crystal	space group	case	theory	result	experiment
Zn2InSbN4	Pmn2_1	-	HSE06	net magnetic moment 0.00 μB per atom	-
AgCdGaTe3	Cc	-	r2SCAN+rVV10	formation energy -0.36 eV per atom	-
chalcopyrite ZnSiAs2	-	-	r²SCAN	lattice thermal conductivity along a at 300 K by the Boltzmann equation in r2SCAN 22.56 W/(m K); lattice thermal conductivity along b at 300 K by the Boltzmann equation in r2SCAN 22.56 W/(m K); lattice thermal conductivity along c at 300 K by the Boltzmann equation in r2SCAN 20.90 W/(m K); free path beyond which half of the heat is carried at 300 K by the Boltzmann equation in r2SCAN 255.8 nm; mean lattice thermal conductivity with one isotope of each element at 300 K by the Boltzmann equation in r2SCAN 22.89 W/(m K); share of the heat-carrying phonons' scattering that is by four-phonon collisions in r2SCAN at 300 K 9.5 %	thermal conductivity 0.14 W/(cm K), or 14 W/(m K) (300 K), thermal conductivity 14 W/(m K) (300 K)
CuZn2InSe4	I-42m	temperature: 600, bands: hse06, carriers: holes, doping: 19	phonons at Γ and the response to a field (r2SCAN)	static permittivity, as AMSET was given it 11.1; polar phonon's effective energy 27 meV	-
HfTe5	Cmcm	-	r²SCAN	density 6.39 g/cm³; energy above competing phases -22 meV/atom; cohesive energy 3.48 eV/atom; states at Fermi level 0.03 per eV per atom	density 6.806 g/cm³ (298 K, pycnometry)
ReAlGe	I4mm	-	HSE06	calculated band gap 0.59 eV	-
BiTiNbO6	Pna21	-	HSE06	electronic permittivity 5.80; lowest optical vibration at Γ 17 cm⁻¹; highest vibration at Γ, with the longitudinal shift 890 cm⁻¹	-
PtGeTe	P213	-	r²SCAN	density 10.52 g/cm³; energy above competing phases 29 meV/atom; cohesive energy 4.42 eV/atom	-